compound	symmetry	system	functional	remark	result	experiment
PdNiSn6	P-1	-	PET-OMat-S (machine-learned potential)	-	GH 9.63 GPa; Hill-averaged Young's modulus 27.47 GPa; VRH Poisson's ratio 0.426; polycrystalline P-wave velocity 3.180 km/s; polycrystalline transverse sound velocity 1.138 km/s; Debye temperature from elastic constants 132.6 K	-
LuScCu2O2Se2	P4mm, #99	-3% [110] uniaxial strain	DFT (PBEsol)	-	atomic volume 14.7 Å3/atom	-
Co4FePtNi12	P-1, #2	+2% [100] uniaxial strain	EAM (force field)	-	atomic volume 11.2 Å3/atom	-
C23H11F5O2S2	P-1, #2	at a pressure of 2 GPa	sX-LDA	-	calculated bandgap 1.69 eV	-
Cs3TcO4	I-42m	-	DFT (PBEsol)	-	atomic volume 23.5 Å3/atom	-
Ba4PbSeI2	P2/m, #10	-	PET-OMat-S+D3(BJ) (machine-learned potential)	-	GH 10.42 GPa; Hill-averaged Young's modulus 26.65 GPa; VRH Poisson's ratio 0.278; polycrystalline P-wave velocity 2.541 km/s; polycrystalline transverse sound velocity 1.408 km/s; Debye temperature from elastic constants 133.3 K	-
ordered Al2CS0.5Se0.5	I-4, #82	-	DFT (PBEsol)	-	directional harmonic mean hole mass ⟨1/mh*⟩⁻¹ 0.431 m0; GH 63.12 GPa; Hill-averaged Young's modulus 159.3 GPa; elastic modulus C11 168.9 GPa; elastic modulus C12 79.17 GPa	-
Na2CdBr4	Cmmm, #65	-0.75% [001] uniaxial strain	HSE06 hybrid DFT	-	calculated Eg (direct) 4.389 eV; optical transition energy (median) 9.508 eV; energy difference ΔE with respect to the unstrained lattice 0.209 meV/atom; axial stress under uniaxial loading (tensile positive) -0.241 GPa	-
Cu2MnHfS4	I-42m, #121	-1% biaxial strain parallel to (010)	PBEsol+DMFT	-	largest lasting magnetic moment of any d shell in the paramagnetic regime 4.755 μB; highest instantaneous on-site magnetic moment of the d electrons 4.782 μB	-
Mn2FeGaN	P4/mmm	-	PBEsol+DMFT	-	calculated bandgap 0.00 eV	-
ordered In0.25Al0.75As0.25Sb0.75	R3m, #160	using the InAl3PSb3 cell parameters	r2SCAN meta-GGA	-	nearest-neighbor distance averaged over all atoms 2.596 Å; mean bond length between the As site and its 4 nearest neighbours 2.591 Å	-
ordered In0.5Ga0.375Al0.125Sb	P-4m2, #115	-	PET-OMat-S (machine-learned potential)	without LO-TO splitting	highest-frequency Γ mode without LO–TO splitting 301 cm-1	-
VTe3	Cmcm	-	DFT-LDA	doubtful: it includes the strain energy of another functional's geometry	enthalpy of formation -0.23 eV/atom	-
Co3PtCu	R3m, #160	at a pressure of 10 GPa	r2SCAN meta-GGA	-	atomic volume 11.7 Å3/atom	-
TiWAl6	C2/m, #12	-1% [100] uniaxial strain	LAK	-	DOS within ~0.2 eV of EF 0.174 states/eV per atom	-
ScNi4Zn	F-43m, #216	+0.75% biaxial strain parallel to (001)	HISS	-	atomic volume 12.5 Å3/atom	-
α-quartz GeO2	P3121	-1% uniaxial strain along [0001]	MGGAC	doubtful	directional harmonic mean hole mass ⟨1/mh*⟩⁻¹ 4.000 m0	-
Sc2Ru3Co	R-3m, #166	+2% [0001] uniaxial strain	DFT-LDA	-	DOS within ~0.2 eV of EF 0.926 states/eV per atom; largest on-site spin moment 0.000 μB; energy difference ΔE with respect to the unstrained lattice 4.592 meV/atom; axial stress under uniaxial loading (tensile positive) 4.938 GPa	-
C6F6	P2_1/c, #14	-	HSE06+BSE	-	binding energy Eb of the lowest-energy direct exciton 2.152 eV; BSE refractive index at 589 nm 1.670	-
Ge3SbO4F3	P1, #1	-	HSE06 hybrid DFT	-	calculated Eg (direct) 3.702 eV	-
ordered Hf1.5Zr0.5C	Pm, #6	-	r2SCAN meta-GGA	-	DOS within ~0.4 eV of EF 0.533 states/eV per atom; energy relative to the R-3m ordering -0.087 meV/atom	-
LaGd5IrSe2	Amm2, #38	-	DFT (PBEsol)	-	DOS within ~0.2 eV of EF 1.136 states/eV per atom; spin polarization near EF -26.69 %; largest on-site spin moment 7.083 μB	-
Pt3Cu2	R-3m, #166	-	MEAM (force field)	-	atomic volume 14.1 Å3/atom	-
MoO3-II	P2_1/m, #11	(001) biaxial strain, ε∥ = -1.5%, ε⊥ = 0	HSE06 hybrid DFT	-	calculated Eg (direct) 3.911 eV; optical transition energy (median) 7.090 eV	MoO3 (orthorhombic alpha-MoO3, Pnma): smallest direct gap 3.2 eV (nanostructure, diffuse reflectance spectroscopy)
LuFeNO	P4/mmm, #123	spiral order, spins rotating in 90° steps	DFT (PBEsol)	-	total magnetic moment per atom 0.00 μB per atom	-
HgGa6Al	P4/mmm	at 10 GPa	MS2	-	calculated bandgap 0.00 eV	-
ordered Sr0.5Ca0.5ZrO3	P4/mmm, #123	-	mTASK	-	effective mass of electrons 0.54 m0	-
ordered Sr0.5Ca0.5Mg2Al2N4	P1, #1	+1.5% biaxial strain parallel to (001)	r2SCAN meta-GGA	-	energy difference ΔE with respect to the unstrained lattice 4.520 meV/atom; average in-plane stress (tensile positive) 4.076 GPa	-
Re5Si	Cmmm, #65	using the Re5Ga cell parameters	MS-B86bl	-	DOS within ~0.2 eV of EF 1.005 states/eV per atom	-
1T-PtS2	P-3m1	+1% biaxial strain in the (10-10) plane	DFT-LDA	-	energy difference ΔE with respect to the unstrained lattice 1.488 meV/atom; average in-plane stress (tensile positive) 1.418 GPa	-
AuCl3	P2_1/c, #14	+1.5% biaxial strain parallel to (001)	evGW0@r2SCAN	-	calculated bandgap 3.57 eV	-
TaNbW2	Fm-3m	-	PET-MAD-S 1.6 (machine-learned potential)	-	polycrystalline P-wave velocity 3.973 km/s; polycrystalline transverse sound velocity 1.927 km/s; Debye temperature from elastic constants 251.2 K	-